Simulation summary

formula	symmetry	system	theory	remark	result	measured
Cu2AgSbTe4	I-42m, No. 121	-	GGA-PBEsol	-	average volume per atom 29 Å^3/atom	-
MgV2O6	C2/m	at 16 GPa	r2SCAN meta-GGA	-	average volume per atom 10 Å^3/atom	MgV2O6 (C2/m) at ambient pressure: volume = 11.28 Å³/atom (diffraction)
Sr2PtH4	I4/mmm	+1% biaxial strain in the (001) plane	optB88-vdW	without LO-TO splitting	highest-frequency Γ mode without LO–TO splitting 1983 cm^-1	-
La2Ag2SiZn	P3m1, No. 156	-	PET-OMat-S (machine-learned potential)	-	E_f -0.4 eV/atom	-
PbTiBa2O6	Fm-3m, No. 225	-	r2SCAN meta-GGA	-	lowest optical-branch frequency at the BZ center (negative for an imaginary mode) 72.26 cm^-1; average electronic part of the relative permittivity 5.522; directionally averaged long-wavelength refractive index 2.350; optical birefringence (extraordinary minus ordinary) 0.000	-
YSc5C4	C2/m	-	GGA-PBEsol	-	longitudinal sound velocity vl (polycrystalline) 5.754 km/s; polycrystalline transverse sound velocity 3.254 km/s; Debye temperature derived from elastic moduli 420.2 K	-
Rb2NaAgTiSe4	C222	-	GGA-PBEsol	without LO-TO splitting	highest-frequency Γ mode without LO–TO splitting 331 cm^-1	-
InGa2PAs2	Imm2	-	GGA-PBEsol	-	E_f -0.3 eV/atom	-
HgCd2SSe2	P3m1, No. 156	-	HSE06 hybrid DFT	-	calculated band gap 0.9 eV	-
AgAu5In	Cm	-	optB86b-vdW	doubtful: it includes the strain energy of another functional's geometry	ΔE_mix vs. C2/m Ag6In and C2/m Au6In -28.38 meV per atom	-
CuAgC2	C2/m, No. 12	-	GGA-PBEsol	-	E_f 1.8 eV/atom	-
ZnCu2Cl4	I-42m, No. 121	-	SCAN+rVV10	-	CBM effective mass 0.34 m_e	-
Ga7P4N3	R3m, No. 160	-	GGA-PBEsol	-	incompressibility 105 GPa	-
RuNiSrGe2	I-4m2, No. 119	(001) in-plane biaxial strain of -3%	rMS-RPBEl	-	average volume per atom 18 Å^3/atom	-
InAl2As2P	Cm	-	HSE06 hybrid DFT	-	a 7.031 angstrom; b 4.063 angstrom; lattice constant c 9.999 angstrom; D_calc 4.065 g/cm³; average nearest-neighbor distance 2.467 angstrom; average nearest-neighbor distance around Al (CN = 4) 2.460 angstrom	-
Sr3PbTe4	P4/mmm	-	SevenNet-0 (machine-learned potential)	without LO-TO splitting	highest-frequency Γ mode without LO–TO splitting 103 cm^-1	-
SnRbH2	C2, No. 5	-	DFT-LDA	doubtful	CBM effective mass 0.44 m_e	-
WIn6O12	R-3, No. 148	ε = -3.6% along [0001], all other strain components zero	GGA-PBEsol	without LO-TO splitting	highest-frequency Γ mode without LO–TO splitting 842 cm^-1	-
W3ZrS7Se	P3m1, No. 156	-	rVV10	without LO-TO splitting	highest-frequency Γ mode without LO–TO splitting 379 cm^-1	-
Ti2CO	P4/mmm, No. 123	-	GGA-PBEsol	without LO-TO splitting	highest-frequency Γ mode without LO–TO splitting 595 cm^-1	-
BaNaAs	F-43m, No. 216	-	PBEsol+D3(BJ)	-	hole effective mass (harmonic mean over directions) 1.221 m_e; G_VRH 11.88 GPa; Young's modulus E in the Hill approximation 31.62 GPa; elastic tensor component C11 55.82 GPa; elastic tensor component C12 18.79 GPa	-
VNbY2O8	I-4, No. 82	-	HSE06 hybrid DFT	-	D_calc 5.152 g/cm³; average nearest-neighbor distance 1.874 angstrom; a 5.115 angstrom; lattice constant c 11.08 angstrom; average nearest-neighbor distance around Nb (CN = 4) 1.854 angstrom; average nearest-neighbor distance around V (CN = 4) 1.718 angstrom	-
AlHf5C2	P-6m2, No. 187	-	r2SCAN meta-GGA	-	bulk resistivity at room temperature 36 uOhm cm	-
Mg3Hg3Se5Te	P3m1, No. 156	-	r2SCAN meta-GGA	-	average volume per atom 29 Å^3/atom	-